First-principles data

| Crystal | Space group | experiment | Functional | Result |
|---|---|---|---|---|
| monoclinic SrLu3AlSiO9 | P21/c, No. 14 | - | Boltzmann equation in r2SCAN | fractional contribution of intermode tunnelling to κph at room temperature from the phonon Boltzmann equation in r2SCAN 28.00 %; average frequency-normalised phonon broadening at room temperature at the r2SCAN level 3.9 %; average κL (r2SCAN, 300 K) 1.9 W/mK |
| B-type Lu2O3 | - | Lu2O3 (Ia-3): thermal conductivity 12.5 W/(m K) (295 K) | Boltzmann equation in r2SCAN | fractional contribution of intermode tunnelling to κph at room temperature from the phonon Boltzmann equation in r2SCAN 9.10 %; κL,max/κL,min at room temperature (r2SCAN, BTE) 1.38; smallest principal value of the lattice thermal conductivity tensor at room temperature from the Boltzmann transport equation with r²SCAN 4.38 W/mK; average relative linewidth ⟨Γ/ω⟩ at room temperature from the r2SCAN phonon Boltzmann equation 2.99 %; average κL (r2SCAN, 300 K) 5 W/mK |
| orthorhombic MgGeN2 | Pna21, No. 33 | - | Boltzmann equation in r2SCAN+rVV10 | fractional contribution of intermode tunnelling to κph at room temperature from the phonon Boltzmann equation in r2SCAN 0.40 %; κL,max/κL,min at room temperature (r2SCAN, BTE) 1.09; κ_lat along the lowest-conductivity axis (T = 300 K, r2SCAN+rVV10) 63.3 W/mK; average relative linewidth ⟨Γ/ω⟩ at room temperature from the r2SCAN phonon Boltzmann equation 0.40 %; BTE-calculated mean phonon thermal conductivity κph at room temperature using the r²SCAN functional 66.37 W/mK |
| monoclinic ordered SiTe0.5S1.5 | P21, No. 4 | - | Boltzmann equation in r2SCAN+rVV10 | fractional contribution of intermode tunnelling to κph at room temperature from the phonon Boltzmann equation in r2SCAN 2.17 %; κL,max/κL,min at room temperature (r2SCAN, BTE) 6.61; smallest principal value of the lattice thermal conductivity tensor at room temperature from the Boltzmann transport equation with r²SCAN 0.76 W/mK; average relative linewidth ⟨Γ/ω⟩ at room temperature from the r2SCAN phonon Boltzmann equation 0.91 %; average lattice thermal conductivity at room temperature (r2SCAN+rVV10) 2.7 W/mK |
| NiPtS2Cl2 | P2/m | - | Boltzmann equation in r2SCAN+rVV10 | fractional contribution of intermode tunnelling to κph at room temperature from the phonon Boltzmann equation in r2SCAN 0.44 %; mean relative phonon linewidth at room temperature (dispersion-corrected r2SCAN) 0.9 % |
| tetragonal TcIrSi3 | P-4c2, No. 116 | - | Boltzmann equation in r2SCAN | fractional contribution of intermode tunnelling to κph at room temperature from the phonon Boltzmann equation in r2SCAN 9.00 %; κL,max/κL,min at room temperature (r2SCAN, BTE) 1.37; smallest principal value of the lattice thermal conductivity tensor at room temperature from the Boltzmann transport equation with r²SCAN 3.64 W/mK; average frequency-normalised phonon broadening at room temperature at the r2SCAN level 2.9 %; average κL (r2SCAN, 300 K) 4.54 W/mK |
| orthorhombic GdLuO3 | Ibca, No. 73 | - | Boltzmann equation in r2SCAN | fractional contribution of intermode tunnelling to κph at room temperature from the phonon Boltzmann equation in r2SCAN 5.41 %; average relative linewidth ⟨Γ/ω⟩ at room temperature from the r2SCAN phonon Boltzmann equation 1.51 % |
| monoclinic Al4Rh2O9 | C2/m, No. 12 | - | Boltzmann equation in r2SCAN | fractional contribution of intermode tunnelling to κph at room temperature from the phonon Boltzmann equation in r2SCAN 2.25 %; κL,max/κL,min at room temperature (r2SCAN, BTE) 3.13; smallest principal value of the lattice thermal conductivity tensor at room temperature from the Boltzmann transport equation with r²SCAN 13.91 W/mK; average relative linewidth ⟨Γ/ω⟩ at room temperature from the r2SCAN phonon Boltzmann equation 0.69 %; average κL (r2SCAN, 300 K) 25.2 W/mK |
| tetragonal ordered Zr0.5Ti0.5RuRhAl | P4mm, No. 99 | - | Boltzmann equation in r2SCAN | fractional contribution of intermode tunnelling to κph at room temperature from the phonon Boltzmann equation in r2SCAN 1.00 %; average relative linewidth ⟨Γ/ω⟩ at room temperature from the r2SCAN phonon Boltzmann equation 0.40 % |
| triclinic PdPo7O16 | P-1, No. 2 | - | Boltzmann equation in r2SCAN | fractional contribution of intermode tunnelling to κph at room temperature from the phonon Boltzmann equation in r2SCAN 43.05 %; average frequency-normalised phonon broadening at room temperature at the r2SCAN level 4.1 % |
| tetragonal PON | P41, No. 76 | - | Boltzmann equation in r2SCAN | fractional contribution of intermode tunnelling to κph at room temperature from the phonon Boltzmann equation in r2SCAN 3.00 %; κL,max/κL,min at room temperature (r2SCAN, BTE) 1.40; lattice thermal conductivity along the least conductive direction at room temperature (r2SCAN) 11.7 W/mK; average relative linewidth ⟨Γ/ω⟩ at room temperature from the r2SCAN phonon Boltzmann equation 1.50 %; BTE-calculated mean phonon thermal conductivity κph at room temperature using the r²SCAN functional 13.23 W/mK |
| orthorhombic ZnSnAsP | I212121, No. 24 | ZnSnAsP (alloy, I-42d): thermal conductivity 2.3 W/(m K) (300 K, flash thermal diffusivity) | Boltzmann equation in r2SCAN | fractional contribution of intermode tunnelling to κph at room temperature from the phonon Boltzmann equation in r2SCAN 0.40 %; κL,max/κL,min at room temperature (r2SCAN, BTE) 1.11; smallest principal value of the lattice thermal conductivity tensor at room temperature from the Boltzmann transport equation with r²SCAN 22.60 W/mK; average relative linewidth ⟨Γ/ω⟩ at room temperature from the r2SCAN phonon Boltzmann equation 0.86 %; BTE-calculated mean phonon thermal conductivity κph at room temperature using the r²SCAN functional 23.82 W/mK |
| Mg4ZrN4 | P-1 | - | Boltzmann equation in r2SCAN | fractional contribution of intermode tunnelling to κph at room temperature from the phonon Boltzmann equation in r2SCAN 7.94 %; κL,max/κL,min at room temperature (r2SCAN, BTE) 1.36; smallest principal value of the lattice thermal conductivity tensor at room temperature from the Boltzmann transport equation with r²SCAN 5.93 W/mK; average relative linewidth ⟨Γ/ω⟩ at room temperature from the r2SCAN phonon Boltzmann equation 2.22 %; BTE-calculated mean phonon thermal conductivity κph at room temperature using the r²SCAN functional 6.78 W/mK |
| kesterite Cu2ZnGeS4 | I-4 | - | Boltzmann equation in r2SCAN | fractional contribution of intermode tunnelling to κph at room temperature from the phonon Boltzmann equation in r2SCAN 2.00 %; κL,max/κL,min at room temperature (r2SCAN, BTE) 1.00; smallest principal value of the lattice thermal conductivity tensor at room temperature from the Boltzmann transport equation with r²SCAN 8.21 W/mK; average relative linewidth ⟨Γ/ω⟩ at room temperature from the r2SCAN phonon Boltzmann equation 2.90 %; average κL (r2SCAN, 300 K) 8.2 W/mK |
| RbSn3Sb3 | P3m1 | - | Boltzmann equation in r2SCAN+rVV10 | fractional contribution of intermode tunnelling to κph at room temperature from the phonon Boltzmann equation in r2SCAN 6.55 %; average relative linewidth ⟨Γ/ω⟩ at room temperature from the r2SCAN phonon Boltzmann equation 2.19 % |
| Cu2ZnSiTeSe3 | Cm | - | Boltzmann equation in r2SCAN | fractional contribution of intermode tunnelling to κph at room temperature from the phonon Boltzmann equation in r2SCAN 2.02 %; maximum-to-minimum directional phonon thermal conductivity ratio at room temperature from the r²SCAN functional 1.1; lattice thermal conductivity along the least conductive direction at room temperature (r2SCAN) 5.11 W/mK; average frequency-normalised phonon broadening at room temperature at the r2SCAN level 2.1 %; BTE-calculated mean phonon thermal conductivity κph at room temperature using the r²SCAN functional 5.25 W/mK |
| monoclinic YScO2(O2) | Cm, No. 8 | - | Boltzmann equation in r2SCAN | fractional contribution of intermode tunnelling to κph at room temperature from the phonon Boltzmann equation in r2SCAN 1.82 %; κL,max/κL,min at room temperature (r2SCAN, BTE) 1.24; smallest principal value of the lattice thermal conductivity tensor at room temperature from the Boltzmann transport equation with r²SCAN 11.11 W/mK; average relative linewidth ⟨Γ/ω⟩ at room temperature from the r2SCAN phonon Boltzmann equation 1.57 %; average κL (r2SCAN, 300 K) 12.3 W/mK |
| ZnIn2SnP4 | I-42m | - | Boltzmann equation in r2SCAN | fractional contribution of intermode tunnelling to κph at room temperature from the phonon Boltzmann equation in r2SCAN 0.18 %; κL,max/κL,min at room temperature (r2SCAN, BTE) 1.01; smallest principal value of the lattice thermal conductivity tensor at room temperature from the Boltzmann transport equation with r²SCAN 38.14 W/mK; average relative linewidth ⟨Γ/ω⟩ at room temperature from the r2SCAN phonon Boltzmann equation 0.33 %; average κL (r2SCAN, 300 K) 38.31 W/mK |
| orthorhombic ordered Sn0.25Ge0.75O2 | Immm, No. 71 | - | Boltzmann equation in r2SCAN | fractional contribution of intermode tunnelling to κph at room temperature from the phonon Boltzmann equation in r2SCAN 2.00 %; κL,max/κL,min at room temperature (r2SCAN, BTE) 1.88; smallest principal value of the lattice thermal conductivity tensor at room temperature from the Boltzmann transport equation with r²SCAN 15.65 W/mK; average relative linewidth ⟨Γ/ω⟩ at room temperature from the r2SCAN phonon Boltzmann equation 1.10 %; average κL (r2SCAN, 300 K) 22.7 W/mK |
| orthorhombic MgBe2O3 | Pbcn, No. 60 | - | Boltzmann equation in r2SCAN | fractional contribution of intermode tunnelling to κph at room temperature from the phonon Boltzmann equation in r2SCAN 5.12 %; κL,max/κL,min at room temperature (r2SCAN, BTE) 1.15; smallest principal value of the lattice thermal conductivity tensor at room temperature from the Boltzmann transport equation with r²SCAN 15.42 W/mK; average relative linewidth ⟨Γ/ω⟩ at room temperature from the r2SCAN phonon Boltzmann equation 1.67 %; average κL (r2SCAN, 300 K) 16.8 W/mK |
| monoclinic GdLu3O6 | Pm, No. 6 | - | Boltzmann equation in r2SCAN | fractional contribution of intermode tunnelling to κph at room temperature from the phonon Boltzmann equation in r2SCAN 11.43 %; average relative linewidth ⟨Γ/ω⟩ at room temperature from the r2SCAN phonon Boltzmann equation 2.74 % |
| beta-PtI2 | - | - | Boltzmann equation in r2SCAN+rVV10 | fractional contribution of intermode tunnelling to κph at room temperature from the phonon Boltzmann equation in r2SCAN 2.63 %; κL,max/κL,min at room temperature (r2SCAN, BTE) 2.31; smallest principal value of the lattice thermal conductivity tensor at room temperature from the Boltzmann transport equation with r²SCAN 0.86 W/mK; average relative linewidth ⟨Γ/ω⟩ at room temperature from the r2SCAN phonon Boltzmann equation 1.18 %; BTE-calculated mean phonon thermal conductivity κph at room temperature using the r²SCAN functional 1.42 W/mK |
| monoclinic VS3 | P21/m, No. 11 | - | Boltzmann equation in r2SCAN+rVV10 | fractional contribution of intermode tunnelling to κph at room temperature from the phonon Boltzmann equation in r2SCAN 2.00 %; average relative linewidth ⟨Γ/ω⟩ at room temperature from the r2SCAN phonon Boltzmann equation 2.00 % |
| tetragonal Ag2AlBO4 | I-4, No. 82 | - | Boltzmann equation in r2SCAN | fractional contribution of intermode tunnelling to κph at room temperature from the phonon Boltzmann equation in r2SCAN 11.89 %; κL,max/κL,min at room temperature (r2SCAN, BTE) 1.19; smallest principal value of the lattice thermal conductivity tensor at room temperature from the Boltzmann transport equation with r²SCAN 2.63 W/mK; average relative linewidth ⟨Γ/ω⟩ at room temperature from the r2SCAN phonon Boltzmann equation 3.44 %; average κL (r2SCAN, 300 K) 3 W/mK |